DFT results

half-Heusler ScPdSb in F4̄3m, No. 216, +1.5% biaxial strain in the (110) plane by LDA -> calculated band gap 0.17 eV; vs experiment: unstrained ScPdSb (F-43m): band gap 0.23 eV
monoclinic ordered In₀.₅Ga₀.₂₅Al₀.₂₅N in Pm, No. 6 by HSE06 -> calculated band gap 1.97 eV
cuprite (Cu₂O) by GW (G0W0 from PBE) -> calculated band gap 1.29 eV; vs experiment: band gap 2.17 eV (0 K, direct)
orthorhombic ordered TiPtGe₀.₅Si₀.₅ in Pmn2₁, No. 31 by PBEsol -> calculated band gap 0.00 eV